Simulation summary

When rhombohedral ZrNbSiN (space group R3m) is calculated with LDA (remark: without LO-TO splitting), the ω_max(Γ) is 553 1/cm.
We ran TPSS on orthorhombic SrCaRu₂O₆ (space group Amm2) (remark: doubtful: it includes the strain energy of another functional's geometry) and found that its ΔE_f is -1.81 eV per atom.
In the lab, Cu2CdSnSe4 (I-42m) shows a volume of 24.26 Å³/atom (diffraction). When stannite Cu₂CdSnSe₄ is calculated with LDA, the volume per atom is 23.2 A^3/atom.
We ran SCAN on monoclinic Bi (space group C2/m) (remark: doubtful) and found that its DOS near E_F (about ±0.4 eV) is 0.565 states/eV per atom.
When WMoSe2Te2 (space group P-6m2) is calculated with rev-vdW-DF2, the volume per atom is 22.9 A^3/atom.
We ran GGA-PBE on a sheet of BiSbTe₃ and found that its VBM depth below vacuum is 5.19 eV.
When tetragonal Li₂NbSe₂ (space group P4̄m2) (P-4m2 order with 67% unlike pairs) is calculated with AM05, the DOS near E_F (about ±0.4 eV) is 0.890 states/eV per atom.
We ran GGA-PBEsol on NbRuCoAl (space group P4mm) (-2.4% biaxial strain in the (001) plane, other dimensions held) and found that its average nearest-neighbor distance is 2.533 Å and its minimum first-shell distance around Co is 2.510 Å.
When trigonal AgIn (space group P3m1) is calculated with revPBE, the average Fermi velocity is 9.404 10⁵ m/s.
We ran GGA-PBEsol on a sheet of ZrSnTe4 and found that its DOS near E_F (about ±0.2 eV) is 0.337 states/eV per atom.
When orthorhombic Pb₂ZrSnO₆ (space group Amm2) is calculated with MS2 (remark: doubtful: it includes the strain energy of another functional's geometry), the ΔE_f is -2.13 eV per atom.
In the lab, unstrained NbAs (I41md) shows a volume of 17.39 Å³/atom (diffraction). We ran GGA-PBEsol on NbAs (space group I41md) (-2% biaxial strain in the (001) plane) and found that its volume per atom is 16.8 A^3/atom.
In the lab, MgS (Fm-3m) shows a = 5.19 Å (NaCl, 298 K) and a density of 2.68 g/cm³ (pycnometry). When rock-salt MgS (space group Fm3̄m) is calculated with GGA-PBEsol, the lattice constant a is 5.180 Å, the volumetric mass density is 2.694 g cm⁻³, the average nearest-neighbor distance is 2.590 Å, the minimum first-shell distance around S is 2.590 Å and the longest S–X distance (X = first-shell neighbor) is 2.590 Å.
When trigonal AlCu₂InO₄ (space group P3̄m1) is calculated with PBE+D3, the theoretical band-gap energy is 0.74 eV.
When orthorhombic NaLaZr₂O₆ (space group Pmma) (Pmma order with 33% unlike pairs) is calculated with LDA (remark: doubtful: it includes the strain energy of another functional's geometry), the ΔE_f is -3.54 eV per atom.
When Co2Ni2Al3 (space group R-3m) is calculated with PW91, the magnetization M is 0.42 μB per atom.
We ran MACE-MPA-0+D3(BJ) (machine-learned potential) on trigonal InGa₃TeSe₃ (space group P3m1) (+3% biaxial strain in the (0001) plane) and found that its energy relative to the unstrained structure is 11.81 meV atom⁻¹ and its mean in-plane stress (negative in compression) is 2.216 GPa.
We ran GGA-PBEsol on hexagonal KPbAs (space group P6₃/mmc) (on the lattice of KHgAs) and found that its average nearest-neighbor distance is 2.949 Å and its average of the 3 shortest interatomic distances from the Pb site is 2.618 Å.
When trigonal MgCdZnS₃ (space group P3m1) is calculated with PET-OMAD-S+D3(BJ) (machine-learned potential), the Hill-averaged shear modulus G_H is 19.30 GPa, the Young's modulus (Voigt–Reuss–Hill average) is 52.83 GPa, the elastic modulus C11 is 97.35 GPa, the elastic modulus C12 is 51.84 GPa, the elastic modulus C13 is 47.97 GPa and the elastic modulus C33 is 113.3 GPa.
When Sc5YN6 (space group P2/m) is calculated with WC, the theoretical band-gap energy is 0.00 eV.
When orthorhombic Hf₄Zr₃Mn (space group Pmm2) (+3.38% shear strain between [001] and [010]) is calculated with BLYP, the DOS near E_F (about ±0.2 eV) is 1.012 states/eV per atom, the degree of spin polarisation around E_F is 6.25 % and the max. atomic spin moment m_s is 3.276 μB.
We ran r²SCAN on orthorhombic Sr₂HfTiO₆ (space group Amm2) (remark: doubtful) and found that its electron band mass is 2.82 m_e.
When a sheet of SnSSe is calculated with HSE06@PBE, the VBM depth below vacuum is 6.59 eV.
We ran r²SCAN on CSi7 (space group Amm2) (+2.4% biaxial strain in the (100) plane) and found that its volume per atom is 18.1 A^3/atom.
In the lab, unstrained CuGaSe2 (I-42d) shows a volume of 21.76 Å³/atom (293 K, diffraction). When chalcopyrite CuGaSe₂ (+1% biaxial strain in the (001) plane) is calculated with MACE-MPA-0+D3(BJ) (machine-learned potential), the volume per atom is 21.9 A^3/atom.
When Sb4SeTe5 (space group P1) (-1% biaxial strain in the (010) plane) is calculated with r2SCAN+D3(BJ), the lattice constant a is 4.195 Å, the unit-cell edge length b is 7.383 Å, the unit-cell parameter c is 10.41 Å, the volumetric mass density is 6.370 g cm⁻³, the average nearest-neighbor distance is 2.954 Å and the minimum first-shell distance around Se is 2.780 Å.
When unstrained CuH (P63mc) is measured, the density is 6.38 g/cm³ (298 K). When unstrained CuH (wurtzite, P63mc) is measured, a = 2.899, c = 4.623 Å. We ran GGA-PBEsol on wurtzite CuH (-1% biaxial strain in the (10-10) plane) and found that its unit-cell parameter c is 4.454 Å, its volumetric mass density is 6.930 g cm⁻³, its average nearest-neighbor distance is 1.713 Å, its minimum first-shell distance around H is 1.713 Å, its longest H–X distance (X = first-shell neighbor) is 1.717 Å and its strain perpendicular to the (101̄0) plane is 1.292 %.
When monoclinic GeSiO₄ (space group C2/m) (at 6 GPa) is calculated with HSE06@PBE, the theoretical minimum vertical band gap is 5.266 eV.
When GeSi2 (space group Imm2) (+0.8% biaxial strain in the (001) plane) is calculated with r²SCAN, the energy relative to the unstrained structure is 1.349 meV atom⁻¹ and the mean in-plane stress (negative in compression) is 1.369 GPa.
We ran r²SCAN on a sheet of WS₂ and found that its minimum optical phonon frequency ω_min at the Γ point (imaginary modes negative) is 295.1 1/cm.
We ran GGA-PBEsol on hexagonal Ge₃Si (space group P6̄m2) (-1% uniaxial strain along [0001]) and found that its avg. transverse strain ε_T is 0.165 %.
When λ-Fe₂W (+1.2% shear strain between [0001] and [1-100]) is calculated with EAM (force field), the energy relative to the unstrained structure is 0.518 meV atom⁻¹ and the shear stress τ is 1.081 GPa.